DFT (PBE) predicts that ordered In0.75Al0.25As (Cc) has an energy per atom referenced to the Cm-ordered phase with 42% unlike pairs of 0.051 meV per atom.
DFT (LDA) gives rock-salt AgF (Fm-3m) (-2.4% uniaxial strain along [001]) a V/N of 13.7 Å³/atom. Experimentally, unstrained AgF (Fm-3m) has a volume of 14.89 Å³/atom (diffraction).